Computed values

GW (G0W0@PBEsol) predicts that PbZn4Te2Se3 [Cm] (on the lattice of PbCd4Te2Se3) has a calculated VBM–CBM gap of 1.84 eV.

r2SCAN predicts that MgZr2Si [#123] has a calculated VBM–CBM gap of 0.00 eV.

r²SCAN0 gives AgAuI2 [#194] (on the lattice of KAuI2) a calculated VBM–CBM gap of 3.23 eV.

HISS+SOC predicts that In3SbP3As [#38] (on the lattice of In3GaP3As) has a calculated VBM–CBM gap of 0.00 eV.

HSE06 predicts that HfZrRh2As2 [R3m] (on the lattice of HfZrRh2Sb2) has a calculated VBM–CBM gap of 0.67 eV.

HSE06 gives ordered Ba0.5Ca0.5F [#166] (+1.6% uniaxial strain along [11-20]) a calculated VBM–CBM gap of 0.00 eV.

r2SCAN predicts that CoPt5Cu6 [#189] has a calculated VBM–CBM gap of 0.00 eV.

BLYP gives Tl [#194] a calculated VBM–CBM gap of 0.00 eV. In experiments on it, the band gap is 0 eV (a metal, no gap).

MS-PBEl predicts that NbVInC [#164] has a calculated VBM–CBM gap of 0.00 eV.

B3PW91 predicts that GaAl2N3 [#164] (at 12 GPa) has a calculated VBM–CBM gap of 5.00 eV. When GaAl2N3 (alloy, P63mc) is measured, the band gap is 4.87 eV (film, optical transmittance and reflectance).

HSE06 predicts that GaAlBAs3 [#44] has a calculated VBM–CBM gap of 1.36 eV.

HSE06 gives Mg4IrCuGe2 [#187] a calculated VBM–CBM gap of 0.00 eV.

PBEsol gives Co2B [#140] (-0.8% biaxial strain in the (001) plane) a calculated VBM–CBM gap of 0.00 eV. As measured, unstrained Co2B (I4/mcm) has a band gap of 0 eV (a metal, no gap).

HLE17 predicts that CaPb2Te3 [#71] has a calculated VBM–CBM gap of 1.74 eV.

AM05 gives Zr2AgIn [#65] a calculated VBM–CBM gap of 0.00 eV.

r2SCAN predicts that Mn2AlSi [#123] has a calculated VBM–CBM gap of 0.00 eV.

HSE06 gives chalcopyrite ZnSiN2 a calculated VBM–CBM gap of 4.60 eV.

r²SCAN+D4 predicts that CdSiPBi [I212121] (+1.2% uniaxial strain along [010]) (remark: doubtful: so small a gap may close between the k-points) has a calculated VBM–CBM gap of 0.03 eV.

HSE06 gives CuSnP2 [#122] a calculated VBM–CBM gap of 0.00 eV.

HSE06 gives CaNi2As2 [#164] a calculated VBM–CBM gap of 0.00 eV. As measured, CaNi2As2 (I4/mmm) has a band gap of 0 eV (a metal, no gap).

PBEsol gives Li2SnO3 [#65] (-1.2% uniaxial strain along [100]) a calculated VBM–CBM gap of 2.35 eV.

r²SCAN+D3(BJ)-ATM gives SbSeBr [P21/m] a calculated VBM–CBM gap of 1.11 eV. In experiments on SbSeBr (SbSI type, Pnma), the band gap is 1.84 eV.

HSE06 gives Hf2Pt2Se7Te [#156] (at 8 GPa) a calculated VBM–CBM gap of 0.00 eV.

r2SCAN gives BaNiSi [P4/nmm] a calculated VBM–CBM gap of 0.00 eV.

mBEEF predicts that BeZnSTe [#160] (-0.8% uniaxial strain along [0001]) has a calculated VBM–CBM gap of 1.50 eV.

WC predicts that NbW [#65] has a calculated VBM–CBM gap of 0.00 eV.

BEEF-vdW predicts that SrMg4Sc [#216] (+2.4% uniaxial strain along [110]) has a calculated VBM–CBM gap of 0.00 eV.

HSE06 gives NiPd3Ag [#15] a calculated VBM–CBM gap of 0.00 eV.

HSE12 gives CdBi2Te2Se2 [#5] (on the lattice of CdIn2Te2Se2) a calculated VBM–CBM gap of 0.90 eV.

HSE06 predicts that SrSnP2O8 [#147] has a calculated VBM–CBM gap of 5.90 eV. Measurements on SrSnP2O8 (phase not stated) find an optical gap of 3.76 eV (UV absorption edge, UV-Vis absorption).

vdW-DF3-opt2 gives Cu2HgGeSe2Te2 [#42] (-0.8% biaxial strain in the (010) plane) a calculated VBM–CBM gap of 0.00 eV.

rev-vdW-DF2 gives LaTiPd2 [#123] a calculated VBM–CBM gap of 0.00 eV.